DFT results

ordered AlSnSe₁.₅S₀.₅ in Fmm2
functional: PBEsol
DOS near EF (about ±0.4 eV): 0.271 states/eV per atom
Hill shear modulus: 17.49 GPa
isotropic Young's modulus in the Voigt–Reuss–Hill (VRH) scheme: 45.74 GPa
maximum phonon frequency at Γ (simulation cell): 436.3 cm-1
ΔE_mix vs. I4/mcm AlSnS₂ and I4/mcm AlSnSe₂: -0.641 meV atom⁻¹
Poisson's ratio (Hill): 0.308

Zr₄C₂SbTe in P6̄m2
functional: PET-OMat-S (machine-learned potential)
bulk elastic modulus: 132 GPa

Al₂AgTi in Fm3̄m
functional: N12
average volume per atom: 16.2 Å^3/atom

In₆NP₄As in R3
functional: GFN1-xTB (tight binding)
average volume per atom: 24.9 Å^3/atom

ordered Mg₀.₂₅Cd₀.₂₅Zn₀.₅Te in R3m
functional: r2SCAN+D3(BJ)
hole eff. mass (directional harmonic avg.): 0.323 m_0

ordered Si₀.₂₅Ge₀.₇₅ in R3m
functional: PBEsol
average volume per atom: 22.0 Å^3/atom

CaCsH₂F in P4/mmm
functional: optB88-vdW
hole eff. mass (directional harmonic avg.): 0.757 m_0

ordered Si₀.₁₂₅Ge₀.₈₇₅ in P4̄m2, -3% uniaxial strain along [110], other dimensions held
functional: PBEsol
remark: doubtful: the gap is so narrow that the bands may be crossed or inverted
calculated bandgap energy: 0.08 eV

ZnPtRhV in I4̄m2
functional: PBEsol+SOC
DOS near EF (about ±0.4 eV): 0.889 states/eV per atom
largest atomic spin magnetic moment: 0.292 Bohr magnetons
maximum absolute local orbital moment: 0.031 Bohr magnetons

ZrMg₂S₃O in Cm
functional: optPBE-vdW
E_form: -1.94 eV/atom

ordered Zr₀.₅Ti₁.₅Ge in I4mm
functional: optB88-vdW
average volume per atom: 17.4 Å^3/atom

Ru₉W₂Mo in P3̄m1
functional: PBEsol
calculated bandgap energy: 0.00 eV

ScPt2Zn3 in P6/mmm
functional: N12
E_form: -0.63 eV/atom

Ca2Pd3 in Immm
functional: PBEsol
E_form: -0.64 eV/atom

L-antimony(III) oxyfluoride
functional: PBEsol
calculated density: 5.035 g cm⁻³
mean nearest-neighbour distance: 1.991 Å
unit cell dimension a: 6.065 Å
b: 4.056 Å
lattice constant c: 8.407 Å
mean distance d_avg of the 7 nearest atoms from the Sb site: 2.531 Å
measured: a = 8.873, b = 4.099, c = 5.483 Å (diffraction, on the paper's own axes)

Ba4PtP in P2/m, +1% biaxial strain in the (010) plane, other dimensions held
functional: MACE-MPA-0 (machine-learned potential)
remark: without LO-TO splitting
ω_max(Γ): 185 cm-1

AgP₂ (silver diphosphide) in P2₁/c, +2% biaxial strain in the (100) plane
functional: PBEsol
remark: without LO-TO splitting
ω_max(Γ): 456 cm-1

FeRuTiGe in F4̄3m, +3% uniaxial strain along [001]
functional: PBEsol
remark: without LO-TO splitting
ω_max(Γ): 272 cm-1

Al2AsBi in I-42d, on the lattice of Ga2AsBi
functional: HSE06
calculated minimum direct band gap: 1.354 eV

GaKSi in P6₃/mmc
functional: PET-MAD-S 1.6 (machine-learned potential)
c44: 17.61 GPa
Poisson's ratio (Hill): 0.188
vL (polycrystal): 5.105 km/s
isotropic aggregate VS: 3.164 km/s
Debye temperature from elastic constants: 348.2 K

WTa₃Si₂ in Fmm2
functional: HSE06
E_form: -0.52 eV/atom

S in P3221, +1.5% uniaxial strain along [0001]
functional: HSE06+D3
mean lateral strain ε_lat: -0.338 %

InCl in Cmcm, +1.5% biaxial strain in the (001) plane, other dimensions held
functional: HSE06
calculated bandgap energy: 1.87 eV

TlNaS₂ in P6̄m2
functional: TPSSh
average volume per atom: 27.7 Å^3/atom

VNb₃Ta₂N₆ in P6̄m2
functional: PET-OMat-S (machine-learned potential)
Hill shear modulus: 163.2 GPa
isotropic Young's modulus in the Voigt–Reuss–Hill (VRH) scheme: 419.4 GPa
c11: 551.2 GPa
c12: 217.7 GPa
c13: 195.6 GPa
c33: 610.5 GPa

wurtzite-derived Mg₂PN₃, -1% uniaxial strain along [001]
functional: PBEsol
remark: without LO-TO splitting
ω_max(Γ): 985 cm-1

stannite ZnCu₂SiTe₄ in I4̄2m
functional: optB88-vdW
remark: without LO-TO splitting
ω_max(Γ): 321 cm-1

SnSrCs₂Te₄ in I4̄2m
functional: r2SCAN
lowest q = 0 optical phonon frequency ν_opt (minus sign if imaginary): 42.63 cm-1

Al₂Rh₃Fe in P4/mmm, +3% uniaxial strain along [100], other dimensions held
functional: optPBE-vdW
magnetic moment: 0.68 μ_B/atom

Zn₇CaS₅Se₃ in P3m1
functional: PET-OMat-S+D3(BJ) (machine-learned potential)
average volume per atom: 21.7 Å^3/atom

CdPtW in P4/nmm
functional: LAK
DOS near EF (about ±0.2 eV): 0.415 states/eV per atom

In3GaAlAs5 in R3m
functional: r2SCAN
E_form: -0.42 eV/atom